Within DFT (LDA), SiN2 (space group Pa-3) (+2% uniaxial strain along [111]) is found to have a volume per atom of 7.3 A^3/atom.
Mg₃CdPt₄In₄ (space group No. 215) was studied in PET-OMAD-S (machine-learned potential), where its Voigt–Reuss–Hill shear modulus equals 20.90 GPa, its E_Hill equals 58.16 GPa, its Γ-point frequency of the computational cell's topmost phonon branch equals 237.6 cm^-1, its ΔE_mix vs. F4̄3m MgPtIn and F4̄3m CdPtIn equals -2.607 meV atom⁻¹, its ν (Hill average) equals 0.391 and its aggregate compressional wave velocity V_P equals 3.530 km/s.
Within DFT (LDA), ZnRh₂NiC (space group No. 123) is found to have an enthalpy of formation of -0.13 eV atom⁻¹.
AuCrS₂ (space group No. 166) (+2% biaxial strain in the (10-10) plane, other dimensions held) was studied in DFT-PBEsol, where its Γ-point frequency of the computational cell's topmost phonon branch equals 388.4 cm^-1, its max. atomic spin moment m_s equals 2.724 μ_B, its strain energy per atom equals 12.98 meV atom⁻¹ and its mean in-plane stress (negative in compression) equals 5.415 GPa.
Within MS2, VCu₂ (space group No. 191) (remark: doubtful: it includes the strain energy of another functional's geometry) is found to have an enthalpy of formation of 0.06 eV atom⁻¹.
CuGa2AsSe2 (space group I-4m2) was studied in DFT-PBEsol, where its elastic constant C44 equals 43.97 GPa, its ν (Hill average) equals 0.294, its aggregate compressional wave velocity V_P equals 4.551 km/s, its transverse elastic wave velocity in the polycrystal equals 2.458 km/s and its θ_D from the mean sound velocity equals 291.9 K.
Within vdW-DF2, TaNbCo₃Ag (space group No. 160) is found to have a DOS near E_F (about ±0.2 eV) of 1.305 states/eV per atom.
Sc₂InN₃ (space group No. 139) was studied in DFT-PBEsol, where its volume per atom equals 11.6 A^3/atom.
K₃AuSe₂ (space group No. 167) was studied in DFT-HSE06, where its calculated VBM–CBM gap equals 3.06 eV.
Mg₂Sn₂Se₃Te (space group No. 8) (-1% biaxial strain in the (100) plane) was studied in DFT-PBEsol, where its volume per atom equals 24.6 A^3/atom.
Within DFT-PBEsol, In2Ga2N3As (space group Pmm2) (+1.2% biaxial strain in the (010) plane) is found to have a volume per atom of 16.0 A^3/atom.
Within DFT-HSE06, Al4AsS3 (space group I4/mmm) (+2.4% uniaxial strain along [001]) is found to have a min. optical phonon freq. at Γ (imag. as negative) of -96.94 cm^-1.
Sr₂NBr (space group No. 160) was studied in DFT-PBEsol, where its min. optical phonon freq. at Γ (imag. as negative) equals 76.35 cm^-1, its ⟨ε_∞⟩ equals 5.176, its average lattice thermal conductivity at 300 K equals 3.263 W m-1 K-1, its κ_lat ⊥ c at 300 K equals 3.972 W m-1 K-1, its lattice contribution to the c-axis thermal conductivity at 300 K equals 1.845 W m-1 K-1 and its Tr(κ_L)/3 at 300 K with zero isotopic mass variance equals 3.287 W m-1 K-1.
Rb₂H₂Se (space group No. 15) (on the lattice of Rb2H2Te) was studied in DFT (LDA), where its calculated VBM–CBM gap equals 2.75 eV.
YV2Ga2 (space group I4/mmm) (at 15 GPa) was studied in PET-OMat-S (machine-learned potential) (remark: without LO-TO splitting), where its maximum zone-center phonon frequency (no LO-TO splitting) equals 307 cm^-1.
Within PET-OMat-S (machine-learned potential), AlNb₂B₆ (space group No. 191) is found to have a volume per atom of 9.1 A^3/atom.
LiSr₂AgO₄ (space group No. 123) was studied in SG4, where its conduction-band effective mass equals 1.04 m_0.
Nb₄CuGaC₂ (space group No. 187) was studied in SevenNet-0 (machine-learned potential), where its enthalpy of formation equals -0.44 eV atom⁻¹.
Sc₃C (space group No. 166) was studied in DFT-PBEsol, where its elastic constant C13 equals 26.35 GPa, its elastic constant C33 equals 134.9 GPa, its elastic constant C44 equals 10.01 GPa, its Drude ħω_p (rms average over x, y and z) equals 2.352 eV, its unscreened plasma energy in the basal plane equals 2.431 eV and its bare c-axis plasma frequency ω_p,c equals 2.186 eV.
Within DFT-PBEsol, Ru₂IrAg (space group No. 47) is found to have a min. optical phonon freq. at Γ (imag. as negative) of 116.7 cm^-1, an EPC constant λ of 0.528 and an electron mean free path (EMFP) at 300 K of 4.132 nm.
Within DFT (LDA), IrZnIn₂ (space group No. 194) is found to have a DOS near E_F (about ±0.2 eV) of 0.233 states/eV per atom.
Within rVV10, TiSn₂Se₆ (space group No. 12) (on the lattice of ZrSn2Se6) is found to have a min. optical phonon freq. at Γ (imag. as negative) of -102.5 cm^-1.
ZnAlBO₄ (space group No. 82) was studied in DFT-PBEsol, where its elastic constant C33 equals 184.9 GPa, its elastic constant C44 equals 82.12 GPa, its ν (Hill average) equals 0.312, its aggregate compressional wave velocity V_P equals 7.839 km/s, its transverse elastic wave velocity in the polycrystal equals 4.096 km/s and its θ_D from the mean sound velocity equals 630.7 K.
Within PBEsol+SOC, N₂H₈AtCl (space group No. 216) (at 1.5 GPa) is found to have a volume per atom of 11.0 A^3/atom.
KNa₃Pt₂H₄ (space group No. 115) was studied in DFT (LDA), where its calculated VBM–CBM gap equals 1.16 eV.
When SnSb (rhombohedral, incommensurately modulated superlattice, R-3m) is measured, the Debye temperature is 208 K (calorimetric, specific heat). Within PET-OMAD-S (machine-learned potential), rock-salt SnSb is found to have an aggregate compressional wave velocity V_P of 3.579 km/s, a transverse elastic wave velocity in the polycrystal of 1.956 km/s and a θ_D from the mean sound velocity of 213.5 K.
Ti4RhPd (space group P4/mmm) (-2% biaxial strain in the (001) plane) was studied in PET-OMat-S (machine-learned potential), where its min. optical phonon freq. at Γ (imag. as negative) equals 96.84 cm^-1.
K₂MgCdAs₂ (space group No. 115) was studied in DFT-r2SCAN, where its volume per atom equals 27.1 A^3/atom.
TaMoVCrC₂ (space group No. 99) (+2% uniaxial strain along [110], other dimensions held) was studied in DFT-HSE06, where its min. optical phonon freq. at Γ (imag. as negative) equals 145.6 cm^-1.
Within DFT-PBEsol, BaAu₃Ga₂ (space group No. 191) (on the lattice of BaPd3Ga2) is found to have a ⟨d_NN⟩ of 2.699 Å and an average distance from the Au site to its 8 nearest neighbors of 2.718 Å.
As measured, SrTaNO2 (perovskite, I4/mcm) has a band gap of 2.2 eV. SrTaNO2 (space group P4mm) was studied in DFT-HSE06 (remark: doubtful: two programs disagree under PBEsol), where its calculated VBM–CBM gap equals 2.64 eV.
Sc₃IrRh₂Ga₃ (space group No. 189) was studied in DFT-r2SCAN, where its volume per atom equals 16.5 A^3/atom.